Computed values

[PET-OMat-S (machine-learned potential)] TaWN (R-3m), 4/4 superlattice: average volume per atom = 13 Å³/atom
[Stillinger-Weber (force field)] Zn4TeSeS2 (Cm), 1/1 superlattice: average volume per atom = 23 Å³/atom
[DFT (PBEsol)] Ag2Li4BiSb (P4/nmm), 2/2 superlattice (remark: doubtful: the cells may differ in a second way, such as a distortion that only some of them made, so their differences needn't come from the stated change): average volume per atom = 18 Å³/atom
[SCAN] TaNbC (P3m1): average volume per atom = 14 Å³/atom
[DFT (PBEsol)] In3PAsSb (Imm2): average volume per atom = 29 Å³/atom
[MS2] Al2GaP2As (Imm2): average volume per atom = 21 Å³/atom
[PBE+D3(BJ)] Hf2S2TeSe (P3m1), 3/3 superlattice: average volume per atom = 24 Å³/atom
[PET-OMat-S (machine-learned potential)] Cs2SnCdI6 (P4/m): average volume per atom = 46 Å³/atom
[MACE-MPA-0 (machine-learned potential)] WMoCo6 (P-6m2): average volume per atom = 12 Å³/atom
[SevenNet-0 (machine-learned potential)] Fe4MnPtPd2 (Pmmm), 2/2 superlattice: average volume per atom = 13 Å³/atom
[DFT (r2SCAN)] In2B2N2SbAs (R3m), 2/2 superlattice: average volume per atom = 16 Å³/atom
[SCAN] Cr (Im-3m): average volume per atom = 11 Å³/atom; vs experimental value: volume 11.99 Å³/atom (diffraction)
[rev-vdW-DF2] 1T-TiSe2 (P-3m1): average volume per atom = 22 Å³/atom; vs experimental value: volume 21.60 Å³/atom (diffraction)
[TPSS] PdPtGeSi (Pmc21), 1/1 superlattice: average volume per atom = 16 Å³/atom
[DFT (PBEsol)] Al3PAsSb (Cm): average volume per atom = 24 Å³/atom
[DFT (PBE)] AlAs (P63mc): average volume per atom = 19 Å³/atom; vs experimental value: AlAs (F-43m): volume 22.67 Å³/atom (diffraction)
[DFT (r2SCAN)] TaVNbCN2 (Amm2), 1/1 superlattice: average volume per atom = 11 Å³/atom
[PET-OMat-S (machine-learned potential)] CoRhNi2Cu2 (P3m1), 2/2 superlattice: average volume per atom = 12 Å³/atom
[DFT (PBE)] CsTlCl3 (Fm-3m): average volume per atom = 36 Å³/atom
[MACE-MPA-0 (machine-learned potential)] Nb2CO (R-3m): average volume per atom = 12 Å³/atom
[PET-OMat-S (machine-learned potential)] Co2PdPtNi2 (P3m1), 2/2 superlattice: average volume per atom = 13 Å³/atom
[DFT (PBE)] PdFe2 (I4/mmm): average volume per atom = 13 Å³/atom
[SevenNet-l3i5 (machine-learned potential)] AgAuO (Cmme) (remark: doubtful: it relaxed to a cell whose proportions differ from the given one's by over 8%): average volume per atom = 18 Å³/atom
[PET-OMAD-S (machine-learned potential)] NbWCN (Pmm2): average volume per atom = 11 Å³/atom
[DFT (PBE)] Zn2SeS (P3m1), 4/4 superlattice: average volume per atom = 22 Å³/atom
[DFT-LDA] Zn2PBr (P3m1): average volume per atom = 22 Å³/atom
[DFT (r2SCAN)] CoPd (R-3m), 1 + 1 superlattice: average volume per atom = 13 Å³/atom
[PET-OMAD-S (machine-learned potential)] CsKPtC2 (P2/c), 2 + 2 superlattice: average volume per atom = 26 Å³/atom
[optB88-vdW] PtPdTe2Se2 (Pm): average volume per atom = 24 Å³/atom
[DFT (PBEsol)] HfCd2 (Fd-3m): average volume per atom = 20 Å³/atom
[MACE-MPA-0 (machine-learned potential)] LiAgTa2O6 (R-3), 2/2 superlattice: average volume per atom = 12 Å³/atom
[Stillinger-Weber (force field)] CdHgSSe (P222), 2/2 superlattice: average volume per atom = 26 Å³/atom